Simulation summary

We ran r²SCAN on BaSrZr2O6 (P4/mmm) (at 3 GPa) and found that its volume is 14.3 Å³/atom.
When V2WNb2C5 (R-3m) is calculated with PET-OMAD-S (machine-learned potential) (remark: without LO-TO splitting), the top optical phonon is 694 cm-1.
When orthorhombic Ta3Mo5 (Pmmm) ((010) in-plane biaxial strain of +1.5%) is calculated with PBEsol, the volume is 16.4 Å³/atom.
When tetragonal ordered BaZr0.5Ti0.5O3 (P4mm) is calculated with PBEsol (remark: without LO-TO splitting), the top optical phonon is 756 cm-1.
We ran WC on tetragonal InBSb2 (P-4m2) and found that its density of states within about 0.2 eV of the Fermi level is 0.130 states/eV per atom.
When monoclinic SnPbSSe (Pm) (-1.5% uniaxial deformation along [010]) is calculated with rev-vdW-DF2, the volume is 26.8 Å³/atom.
When trigonal WVSe2Te2 (P3m1) is calculated with rev-vdW-DF2, the density of states within about 0.2 eV of the Fermi level is 0.236 states/eV per atom, the spin polarisation near the Fermi level is -39.93 % and the largest spin moment on one atom is 0.796 μB.
When unstrained BaTiO3 (tetragonal, P4mm) is measured, the smallest direct gap is 3.13 eV (single crystal, 298 K, from k^2 extrapolation, optical absorption edge). When tetragonal BaTiO3 (P4mm) (-1% uniaxial deformation along [001]) is calculated with HSE06, the calculated smallest direct gap is 3.755 eV.
When tetragonal ordered Na0.5Li0.5H (P4/mmm) is calculated with PBEsol, the energy of formation is -0.27 eV/atom.
We ran PBE on InGa6YN8 (P-42m) and found that its volume is 13.0 Å³/atom.
We ran LDA on ZrTe2 (P-3m1) (at 6 GPa) and found that its volume is 24.8 Å³/atom.
As measured, Ti3Ga (P63/mmc) has a Debye temperature of 430 K (polycrystal, calorimetric, specific heat). We ran PBEsol on tetragonal Ti3Ga (I4/mmm) and found that its longitudinal speed of sound in a polycrystal is 6.215 km/s, its transverse speed of sound in a polycrystal is 3.465 km/s and its elastic Debye temperature is 457.7 K.
We ran r²SCAN on trigonal ZrNb5CN5 (P3m1) (external pressure of 8 GPa) and found that its density of states within about 0.4 eV of the Fermi level is 0.379 states/eV per atom.
When monoclinic GeC3O8 (C2) is calculated with PBEsol, the volume is 8.9 Å³/atom.
We ran r²SCAN on rhombohedral MnTi2PbO6 (R3) and found that its largest spin moment on one atom is 4.498 μB.
We ran PBE on orthorhombic B5N2P3 (Imm2) ((010) in-plane biaxial strain of +2%) and found that its energy relative to the unstrained cell is 10.97 meV/atom and its mean in-plane stress, positive in tension is 9.625 GPa.
When InGa3AlN5 (Imm2) is calculated with PBE, the calculated band gap is 1.19 eV.
In experiments on AgAlSe2 (I-42d) at ambient pressure, the band gap is 2.7 eV (powder, diffuse reflectance). When chalcopyrite AgAlSe2 (external pressure of 6 GPa) is calculated with HSE06@PBE, the calculated band gap is 2.41 eV.
When HfTaNbN3 (Imm2) is calculated with PET-OMat-S (machine-learned potential), the energy of formation is -1.26 eV/atom.
When cubic LiAgGa2 (Fm-3m) is calculated with MACE-MPA-0 (machine-learned potential), the lowest optical phonon at the zone centre (negative if imaginary) is 104.5 cm⁻¹.
We ran WC on monoclinic ordered In0.25Ga0.25Al0.5As0.25P0.5Sb0.25 (Pm) and found that its volume is 24.7 Å³/atom.
When CdPbO2 (P4mm) is calculated with r2SCAN+rVV10, the mean electron mass is 0.35 m_e.
We ran PET-OMat-S (machine-learned potential) on wurtzite SiGe (P63mc) and found that its energy relative to the I-4m2 structure is -317.2 meV/atom.
We ran r²SCAN on tetragonal Ti5CN4 (I4/m) (+1.6% biaxial (001) strain at constant perpendicular cell length) and found that its mean distance to the nearest neighbour is 2.125 Å, its shortest distance from Ti to its first shell of neighbours is 2.125 Å and its longest distance from Ti to its first shell of neighbours is 2.207 Å.
When tetragonal NaAg2PS4 (I-42m) (uniaxial ε_[001] = -3.6%, ε⊥ = 0) is calculated with PBE, the calculated smallest direct gap is 2.172 eV.
We ran LDA on tetragonal ordered Rb0.5Na0.5PbCl3 (P4/mmm) and found that its volume is 33.2 Å³/atom.
When cubic Zr4Co2B (Fd-3m) is calculated with PBE, the energy of formation is -0.25 eV/atom.
We ran PBE on Ti4CrN5 (R-3m) (at 6 GPa) and found that its net moment is 0.20 μB/atom.
We ran LDA on trigonal VReS3Se (P3m1) (remark: doubtful) and found that its volume is 16.6 Å³/atom.
Experiment gives unstrained AlP (sphalerite, F-43m) a zone-centre TO phonon of 439 cm⁻¹ (298 K). When cubic AlP (+1.5% uniaxial deformation along [001]) is calculated with PBE (remark: without LO-TO splitting), the top optical phonon is 426 cm-1.
When beta′-MoO3 (P21/c) (+1% biaxial strain in the (001) plane) is calculated with PBEsol, the energy relative to the unstrained cell is 0.659 meV/atom and the mean in-plane stress, positive in tension is 0.784 GPa.
We ran LDA on tetragonal Tl2Ba2CuO6 (I4/mmm) and found that its largest spin moment on one atom is 0.000 μB.